compound	symmetry	system	functional	atomic volume [Å^3/atom]	lab value
N2 Ti1 Zr1	P4/mmm, No. 123	-	DFT (r2SCAN)	11.0	-
Sb	P63/mmc, No. 194	-	DFT-PBEsol	26.0	volume 25.11 Å³/atom (diffraction)
Mo1 Ni2 Si2 Ti1	Pmc21, No. 26	-	SevenNet-0 (machine-learned potential)	13.0	-
Nb1 Ta1 W2	P2/m, No. 10	-	PET-OMat-S (machine-learned potential)	17.1	-
C6 Pb1 Si5	P3m1, No. 156	ε_biax = -3.6% in the (0001) plane	DFT-PBE	11.0	-
NaCuAl2O4	P-6m2	-	SevenNet-l3i5 (machine-learned potential)	10.8	-
O2 Pb1 Sn1	Cmc21, No. 36	-	vdW-DF-C09	17.5	-
Ge3 Si1	P3m1, No. 156	uniaxially strained by +2.4% along [11-20]	PET-OMAD-S (machine-learned potential)	22.2	-